Task: estimate the r²SCAN+U result for LiAg2NiSbO5 (space group C2/m).
Answer: largest atomic moment 1.69 μB, magnetisation 0.00 T and lead of parallel spins over the best other order -1 meV per magnetic atom

Q: What does HSE06 give for orthorhombic MgBeH4 (space group C2221, No. 20)?
A: The calculated band gap is 6.1 eV.

Task: estimate the r²SCAN+rVV10 result for tetragonal La2O2Br (space group P4/nmm, No. 129).
Answer: formation energy -3.2 eV/atom

Task: estimate the r2SCAN result for tetragonal CuCdF4 (space group I4/mcm, No. 140).
Answer: largest atomic moment 0.76 μB, magnetisation 0.00 T and lead of parallel spins over the best other order -2 meV per magnetic atom

Q: What does r²SCAN+rVV10 give for orthorhombic tellurium(IV) oxide (space group Ama2, No. 40)?
A: The volume is 15 Å³/atom.
Experiment gives TeO2 (P41212) a volume of 14.66 Å³/atom (diffraction).

Task: estimate the PBEsol+DMFT at 600 K, paramagnetic result for monoclinic NaMnGa2O5 (space group C2/m, No. 12) (double counting: following, kelvin: 600).
Answer: gap of the paramagnet by DMFT 2.8 eV, paramagnet's largest lasting local moment along one axis by DMFT 3.9 μB and largest instantaneous local moment along one axis by DMFT 4.00 μB

Task: estimate the the Bethe-Salpeter equation (on r²SCAN's bands) result for triclinic BiB2O3F3 (space group P1, No. 1).
Answer: binding energy of the lowest singlet exciton by the Bethe-Salpeter equation 1.355 eV, height of the first bright exciton above the lowest singlet 212 meV, total oscillator strength of the first bright exciton 0.60 per nm³, best-polarised oscillator strength of the first bright exciton 1.8 per nm³ and height of the lowest singlet exciton above the lowest triplet 383.4 meV

Q: What does PBE give for cubic Li2NiSb (space group F-43m, No. 216)?
A: The density is 5.55 g/cm³, the energy above competing phases is 15 meV/atom, the cohesive energy is 3.12 eV/atom and the states at Fermi level is 0.41 per eV per atom.

Task: estimate the r²SCAN+U result for trigonal NaSiBO4 (space group P-3, No. 147).
Answer: formation energy -2.8 eV/atom

Q: What does PBEsol+DMFT at 600 K, paramagnetic give for Li2MnCl4 (space group Fd-3m) (double counting: following, kelvin: 600)?
A: The gap of the paramagnet by DMFT is 5.8 eV and the paramagnet's largest lasting local moment along one axis by DMFT is 4.9 μB.

Task: estimate the r2SCAN result for monoclinic BaSrTh2O6 (space group P21/m, No. 11).
Answer: density 7.38 g/cm³, energy above competing phases 52 meV/atom and cohesive energy 6.90 eV/atom

Q: What does r²SCAN+U give for orthorhombic Ca2MnAlO5 (space group Pnma, No. 62) (remark: the magnetic order is undecided)?
A: The net magnetic moment is 0.4 μB/atom.

Q: What does r2SCAN give for rhombohedral LiSnN (space group R3m, No. 160)?
A: The net magnetic moment is 0.0 μB/atom.

Task: estimate the a study of an altermagnet's splitting in HSE06 (with r²SCAN's k-mesh correction) result for monoclinic CoBrCl (space group Cc, No. 9) (remark: from a coarse k-mesh).
Answer: mean altermagnetic splitting in HSE06 0.052 eV

Q: What does r²SCAN+U give for monoclinic CdFeO2 (space group C2/m, No. 12)?
A: The density is 7.11 g/cm³, the energy above competing phases is 62 meV/atom and the states at Fermi level is 0.01 per eV per atom.

Task: estimate the r2SCAN result for tetragonal K4NiO4 (space group I-4, No. 82).
Answer: volume 20 Å³/atom

Task: estimate the r2SCAN result for hexagonal LiCu2Ga (space group P63/mmc, No. 194).
Answer: formation energy -0.1 eV/atom

Q: What does r2SCAN give for cubic KScO2 (space group Fd-3m, No. 227)?
A: The volume is 13 Å³/atom.

Q: What does r2SCAN give for tetragonal KCu2Te2 (space group I4/mmm, No. 139)?
A: The volume is 26 Å³/atom.

Q: What does r²SCAN linear response, mean field give for MoTcFeB2 (space group Cmmm) (transition: Néel)?
A: The mean-field Néel temperature by linear response is 726 K.

Q: What does DD-r²SCANH with spin-orbit coupling give for rhombohedral NaScSe2 (space group R-3m, No. 166)?
A: The calculated band gap is 2.5 eV.

Task: estimate the r2SCAN result for V2FePt3 (space group P2/c).
Answer: calculated band gap 0.0 eV

Q: What does r2SCAN give for monoclinic Cu2HgGeS4 (space group Pc, No. 7)?
A: The formation energy is -0.4 eV/atom.

Task: estimate the r2SCAN result for triclinic SrB8O7N4 (space group P1, No. 1).
Answer: net magnetic moment 0.0 μB/atom